DFT results

rVV10 predicts that orthorhombic strontium hafnate (Pnma) has a ΔH_f of -3.58 eV per atom. In experiments on SrHfO3 (Pnma), the formation enthalpy is -1784 kJ/mol (298 K, Kubaschewski's thermochemical tables).